First-principles data

Within PBE+U, CaCr₂O₆Sn (C2) is found to have an enthalpy of formation of -2.42 eV atom⁻¹.
Within LDA, AlLuO₃ (R32) (remark: without LO-TO splitting) is found to have a highest optical phonon frequency at Γ of 711 1/cm.
Within r2SCAN, ordered Sc₀.₂₅Al₀.₇₅N (P3m1) is found to have an orientationally averaged effective hole mass (harmonic average) of 1.377 m_0.
OZn (F4̄3m) was studied in PBEsol, where its bulk elastic modulus equals 147 GPa. As measured, OZn (P63mc) has a bulk modulus of 139.4 GPa (adiabatic).
27R-CSi was studied in MACE-MPA-0 (machine-learned potential), where its volume per atom equals 10.6 Å³/atom. Measurements on it find a volume of 10.34 Å³/atom (27-layer polytype, diffraction).
Within PBEsol, S₃SbTl₃ (R3m) is found to have a volume per atom of 26.7 Å³/atom.
Within PBEsol, Ni₃RuSi₄ (Pm) is found to have an enthalpy of formation of -0.62 eV atom⁻¹.
cubic AlLaO₃ was studied in r2SCAN, where its lowest Γ-point phonon frequency excluding acoustic modes (imaginary reported as negative) equals 156.7 1/cm.
Within PBEsol, a 2D slab of HfSSe is found to have a conduction band minimum below the vacuum level of 5.10 eV.
Within r2SCAN, CGe₄Si₃Sn₂ (Imm2) is found to have a mean density of states in a window of roughly ±0.2 eV centred on EF of 0.094 states/eV per atom.
Sn2ZrHfO6 (Pmm2) was studied in LAK (remark: doubtful), where its orientationally averaged effective hole mass (harmonic average) equals 0.579 m_0.
InSbSeTe₂ (Cm) was studied in HSE06, where its calculated band gap equals 0.49 eV.